Calculated properties

Formula, Symmetry, System, observed, Theory, Remark, Highest-frequency Γ mode without LO–TO splitting [1/cm]
NbV, No. 65, -1.2% (010) biaxial strain, -, PBE, without LO-TO splitting, 233
MoSSe, -, "two-dimensional structure, lattice fixed to that of GeSSe", -, PBE, without LO-TO splitting, 312
ZrVSi4, No. 22, -, -, PET-OMat-S (machine-learned potential), without LO-TO splitting, 431
Sc3InN4, Cmmm, -, -, PET-MAD-S 1.6+D3(BJ) (machine-learned potential), without LO-TO splitting, 628
Ti2AlC MAX phase, P63/mmc, -, -, PBE, without LO-TO splitting, 641
Fe7Mo, Im-3m, -, -, MACE-MPA-0 (machine-learned potential), without LO-TO splitting, 256
BiNb2AsS4, No. 164, -, -, PET-OMat-S (machine-learned potential), without LO-TO splitting, 414
SiGe, No. 160, +0.5% (0001) biaxial strain, "Si0.5Ge0.5 (diamond-type random alloy, Fd-3m): highest zone-centre phonon 490 cm⁻¹ (film, 300 K, Raman scattering)", Tersoff (force field), without LO-TO splitting, 487
InB3N4, P-43m, -, -, vdW-DF2, without LO-TO splitting, 943
Sr2ZrTiO6, No. 38, -, -, MACE-MPA-0+D3(BJ) (machine-learned potential), without LO-TO splitting, 792
GeSi9, I-4m2, -, -, GFN1-xTB (tight binding), without LO-TO splitting, 440
ThCo2H2, No. 191, -, -, PBEsol, without LO-TO splitting, 1176
NbTi2Al6, C222, -, -, MACE-MPA-0 (machine-learned potential), without LO-TO splitting, 322
GaAl3O6, No. 148, -1% (0001) biaxial strain, -, PBEsol, without LO-TO splitting, 721
zincblende BP, No. 216, +1.5% (001) biaxial strain, "unstrained BP (zinc blende, F-43m): highest zone-centre phonon 794 cm⁻¹ (300 K, Raman scattering)", LDA, without LO-TO splitting, 810
Ag2GaSn, No. 187, -, -, PET-MAD-S 1.6 (machine-learned potential), without LO-TO splitting, 167
wurtzite GaN, P63mc, -, "highest zone-centre phonon 692 cm⁻¹ (300 K, inelastic x-ray scattering)", PBE, without LO-TO splitting, 654
Tl4C3, No. 166, -, -, PET-OMat-S (machine-learned potential), without LO-TO splitting, 406
GeSi3, No. 160, -, "Si0.75Ge0.25 (diamond-type random alloy, Fd-3m): highest zone-centre phonon 502 cm⁻¹ (film, 300 K, Raman scattering)", PBE, without LO-TO splitting, 482
In2GaAs3, Imm2, -, -, PBEsol, without LO-TO splitting, 247
Li2BiAsF12, P-1, -, -, PBE, without LO-TO splitting, 654
D03 Fe3Ga, -, lattice fixed to that of Fe3Si, -, PBE, without LO-TO splitting, 310
KAgSnF6, No. 216, -, -, PBE+D3(BJ), without LO-TO splitting, 512
La2CdGa, No. 38, -, -, PET-OMAD-S (machine-learned potential), doubtful: it relaxed to a cell whose proportions differ from the given one's by over 8%; without LO-TO splitting, 144